Computed values

Q: What does r2SCAN meta-GGA give for PbZrO3 (space group Amm2)?
A: The calculated lowest direct band-gap energy E_dir is 3.339 eV.

Task: estimate the r2SCAN meta-GGA result for monoclinic AuCu₃Sn₄ (space group C2, no. 5) (+1% biaxial strain in the (001) plane).
Answer: a-axis lattice constant 11.21 angstrom, unit cell dimension b 7.368 angstrom, c-axis lattice parameter 8.337 angstrom, density 8.992 g cm⁻³, mean nearest-neighbor separation 2.618 angstrom and d_min(Au–first shell) 2.642 angstrom

Task: estimate the r2SCAN meta-GGA result for rhombohedral Mg₂STe (space group R3m, no. 160).
Answer: C33 84.29 GPa, C44 13.71 GPa, Poisson's ratio νH in the Hill approximation 0.337, polycrystalline longitudinal sound velocity 4.711 km s⁻¹, speed of sound (shear waves, polycrystal) 2.337 km s⁻¹ and θD from the mean sound velocity 257.9 K

Measurements on Ag (Fm-3m) find a shear modulus of 28 GPa (approximate), a Young's modulus of 82.7 GPa (isotropic), a C11 of 124 GPa (single crystal, 300 K) and a C12 of 89.7 GPa (single crystal, 293 K, isothermal).
Q: What does GGA-PBE give for cubic Ag (space group Fm-3m, no. 225)?
A: The density of electronic states g(E) within roughly 0.2 eV on either side of the Fermi level is 0.255 states/eV per atom, the average Fermi velocity is 14.41 10⁵ m/s, the Hill shear modulus is 25.92 GPa, the Young's modulus E in the Hill approximation is 70.75 GPa, the C11 is 101.6 GPa and the C12 is 80.19 GPa.

Q: What does DFT-LDA give for rhombohedral CdZnTe₂ (space group R3m, no. 160) (-2% biaxial strain in the (0001) plane)?
A: The electron effective mass m* is 0.07 mₑ.

Task: estimate the rev-vdW-DF2 result for orthorhombic GeF₂ (space group P2₁2₁2₁, no. 19) (-4.5% biaxial strain in the (100) plane, other dimensions held).
Answer: energy relative to the unstrained structure 12.49 meV atom⁻¹ and mean in-plane stress σ∥ (positive = tensile) -3.161 GPa

Experimentally, CuZn (Pm-3m) has a volume of 12.77 Å³/atom (diffraction).
Q: What does GGA-PBEsol give for beta′-CuZn?
A: The volume is 12.4 Å3/atom.

When NaCoF3 (Pnma) is measured, the ordered moment is 2.89 μB (for Co, at 4 K, by neutron diffraction, on a powder).
Q: What does WC give for CaIrO3-type NaCoF₃?
A: The density of electronic states g(E) within roughly 0.2 eV on either side of the Fermi level is 0.968 states/eV per atom, the spin polarization around the Fermi energy is -100 % and the maximum site-projected spin moment is 2.613 μ_B.

Task: estimate the PBE+D3(BJ) result for tetragonal LiCu₂P₂ (space group I4/mmm, no. 139).
Answer: formation energy from the elements -0.34 eV/atom

Task: estimate the Stillinger-Weber (force field) result for CdZnSeTe (space group P3m1) (+0.8% uniaxial strain along [11-20]).
Answer: lowest optical phonon frequency at Γ (imaginary shown as negative) 68.78 1/cm

Task: estimate the GGA-PBE result for CaCoO2 (space group P4/mmm).
Answer: density of electronic states g(E) within roughly 0.2 eV on either side of the Fermi level 0.747 states/eV per atom, average Fermi velocity 2.682 10⁵ m/s, spin polarization around the Fermi energy -72.35 % and maximum site-projected spin moment 1.459 μ_B

Q: What does PET-OMat-S (machine-learned potential) give for tetragonal WVCN (space group I-4m2, no. 119) (remark: without LO-TO splitting)?
A: The top zone-centre optical mode is 606 1/cm.